Calculated properties

crystal, space group, system, theory, remark, result, measured
tetragonal La2Co4GeSb3, P-4m2, -, revTPSS, -, calculated band gap 0.0 eV, -
trigonal Cd6SSeTe4, P3m1, -, PBEsol, -, calculated smallest direct gap 0.209 eV, -
cubic BaSrCrSnO6, F-43m, -, PBEsol+DMFT, -, largest lasting moment of a d shell in the paramagnet 1.979 μB; largest instantaneous moment of a d shell 2.314 μB, -
orthorhombic WHfS4, Cmm2, -, vdW-DF3-opt1, -, energy of formation -1.2 eV/atom, -
Ba2VInAl2S8, P-42m, -, PBEsol, -, elastic constant C44 11.78 GPa; largest spin moment on one atom 1.703 μB; Poisson's ratio (Hill average) 0.296; longitudinal speed of sound in a polycrystal 3.989 km/s; transverse speed of sound in a polycrystal 2.145 km/s; elastic Debye temperature 241.0 K, -
monoclinic In3GaAl2As5P, Cm, -, LDA, -, mean electron mass 0.03 m_e, -
trigonal Mo2CrTaN4, P-3m1, -, MACE-MPA-0 (machine-learned potential), -, bulk modulus 396 GPa, -
cubic FeH3, Pm-3m, -, rMS-RPBEl, -, net moment 0.2 μB/atom, -
hexagonal Y2TiAg6, P6/mmm, -, HISS, -, calculated band gap 0.0 eV, -
tetragonal Ti5Se4, I4/m, -, HSE06, -, density of states within about 0.2 eV of the Fermi level 0.534 states/eV per atom, -
hexagonal CaIrO3, P6322, pressurized to 4 GPa, HSE06, -, calculated band gap 0.0 eV, "CaIrO3 (post-perovskite, Cmcm) at ambient pressure: band gap 0.34 eV (resistivity)"
orthorhombic C2Cl4N3P, Cmcm, -, r2SCAN+D3(BJ), doubtful, mean electron mass 4.38 m_e, -
In3Ga2As3Sb2, I-4m2, -0.8% uniaxial strain along [100], TM, -, volume 28 Å³/atom, -
tetragonal Cr3C2, P4/mbm, "(110) biaxial strain, ε = +1%", r2SCAN, -, "density of states within about 0.2 eV of the Fermi level 0.887 states/eV per atom; energy relative to the unstrained cell 2.866 meV/atom; mean in-plane stress, positive in tension 5.495 GPa", -
W6Cu7, R-3m, +1% uniaxial strain along [1-100], r2SCAN, -, "density of states within about 0.4 eV of the Fermi level 0.660 states/eV per atom; energy relative to the unstrained cell 0.524 meV/atom; uniaxial stress, positive in tension 1.581 GPa", -
monoclinic YSO, C2/m, "Cm configuration, 54% heteroatomic pairs", r2SCAN, doubtful: it includes the strain energy of another functional's geometry, energy relative to the Cm order with 82% unlike pairs 270.8 meV/atom, -